First-principles data

Formula, Symmetry, Case, Functional, Remark, Result, measured
C54 titanium disilicide, -, (001) in-plane biaxial strain of -2.4%, MACE-MPA-0 (machine-learned potential), -, cell volume per atom 13 Å^3/atom, unstrained TiSi2 (Fddd): volume 14.14 Å³/atom (diffraction)
tetragonal LuSe8V2Y, I-4, (001) in-plane biaxial strain of +0.75%, DFT (PBEsol), -, cell volume per atom 24 Å^3/atom, -
trigonal As5Ga6Sb, P3m1, -, M06-2X, -, calculated bandgap 3.2 eV, -
tetragonal AuPd2Zn, I4/mmm, -, r2SCAN meta-GGA, -, density ρ 12.95 g cm⁻³; average distance from each atom to its closest neighbor 2.731 Å; a-axis lattice constant 4.128 Å; lattice parameter c 7.151 Å; Pd-site bond length averaged over the 12 nearest neighbours 2.794 Å, -
trigonal AlGa3P2Sb2, P3m1, -, r2SCAN meta-GGA, without LO-TO splitting, highest-frequency Γ mode without LO–TO splitting 419 cm⁻¹, -
TiSn3S4Se4, P3m1, -, DFT-LDA, doubtful: it includes the strain energy of another functional's geometry, ΔEf -0.6 eV per atom, -
tetragonal SbTaZn2, I-4m2, -, MACE-MPA-0 (machine-learned potential), -, ΔEf 0.1 eV per atom, -
monoclinic AgCuGa2Se2Te2, C2, -, DFT (PBEsol), -, cell volume per atom 25 Å^3/atom, -